First-principles data

## CdIn$_{3}$GeN$_{5}$ [C222$_{1}$, No. 20]
DFT-r2SCAN results
average volume per atom: 15 Å3/atom

## Nb3N2 [Immm]
r2SCAN+rVV10 results
average volume per atom: 12 Å3/atom

## LiSi$_{2}$N$_{3}$ [P3$_{1}$, No. 144]
DFT-r2SCAN results
average volume per atom: 10 Å3/atom

## Y$_{3}$N$_{2}$ [R$\bar{3}$m, No. 166]
r2SCAN+rVV10 results
average volume per atom: 18 Å3/atom

## Ni$_{9}$AlGe$_{2}$ [P4/mmm, No. 123]
DFT-r2SCAN results
average volume per atom: 11 Å3/atom

## beta-ZrSi [Cmcm, No. 63]
DFT-r2SCAN results
average volume per atom: 18 Å3/atom
experiment: volume = 17.49 Å³/atom (diffraction)

## Zr5Si4 [P41212]
DFT-r2SCAN results
average volume per atom: 18 Å3/atom

## Ti$_{8}$Ga$_{4}$N [P4/mbm, No. 127]
DFT-r2SCAN results
average volume per atom: 15 Å3/atom

## Pa$_{2}$HfSiN$_{2}$ [I4$_{1}$/amd, No. 141]
DFT-r2SCAN results
average volume per atom: 16 Å3/atom

## PrGaSi [P$\bar{6}$m2, No. 187]
DFT-r2SCAN results
average volume per atom: 22 Å3/atom

## TlGaO$_{3}$ [P6$_{3}$/mmc, No. 194]
r2SCAN+rVV10 results
average volume per atom: 12 Å3/atom

## Ti$_{2}$Ni$_{8}$IrPtAl$_{4}$ [Pmmm, No. 47]
DFT-r2SCAN results
average volume per atom: 12 Å3/atom

## CaCo$_{2}$O$_{4}$ [Cmcm, No. 63]
DFT-r2SCAN results
average volume per atom: 9 Å3/atom

## MnFeB$_{2}$ [Pmc2$_{1}$, No. 26]
DFT-r2SCAN results
average volume per atom: 8 Å3/atom

## TaV$_{5}$C$_{4}$ [C2/m, No. 12]
DFT-r2SCAN results
average volume per atom: 11 Å3/atom

## TaVC [Pnma]
DFT-r2SCAN results
average volume per atom: 12 Å3/atom